{"compound": "LiPF6", "space_group": "R-3", "system": "Ge substituting for P, under +3% of biaxial strain in the (0001) plane (on the ordered crystal's own axes), 1 in 4", "method": "r2SCAN+rVV10", "total magnetic moment per cell [μ_B]": 1, "maximum spin magnetic moment on a single atom [μ_B]": 0.113}
{"compound": "(111)-oriented cubic SrCl2 surface", "system": "film thickness 16.0 Å", "method": "r2SCAN+rVV10+SOC", "theoretical bandgap energy [eV]": 5.89, "measured": "bulk SrCl2 (Fm-3m): band gap 7.5 eV (Cl K and L2)"}
{"compound": "ordered LuTa0.5Nb0.5O4", "space_group": "P2", "method": "r2SCAN meta-GGA", "harmonic average of the effective mass of holes over crystal directions [mₑ]": 1.780}
{"compound": "tantalum oxide Ta2O5", "space_group": "Cmmm", "system": "(010)-oriented surface, film thickness 19.5 Å", "method": "SCAN", "EA [eV]": 4.63, "measured": "Ta2O5 (phase not stated): electron affinity 3.3 eV"}
{"compound": "carobbiite (KF)", "system": "(001)-oriented surface, film thickness 15.9 Å", "method": "DFT (PBEsol)", "ionization potential [eV]": 6.06, "measured": "KF (Fm-3m): ionisation energy 10.44 eV (photoelectric threshold)"}
{"compound": "ordered W0.75Mo0.25S2", "space_group": "Cm", "method": "GFN1-xTB (tight binding)", "average volume per atom [Å3/atom]": 17.0}
{"compound": "CuPt-ordered In0.5Ga0.5Sb", "space_group": "R3m", "system": "Pb substituting for In (PbIn), 1 of 7 replaced", "method": "r2SCAN meta-GGA", "lattice parameter along the a axis [Å]": 4.516, "unit-cell edge length c [Å]": 22.18, "avg. dopant–NN distance (4 neighbors) [Å]": 2.914, "ΔV/V (per-atom volumes) [%]": 1.688}
{"compound": "KLaFeTaO6", "space_group": "P4mm", "system": "neutral O-site vacancy (VO) (site 2 of 4), 30-atom cell, chemical potentials of the pure elements", "method": "r2SCAN meta-GGA", "remark": "not the ground state; doubtful: it includes the strain energy of another functional's geometry", "defect formation enthalpy ΔH_f [eV]": 4.98}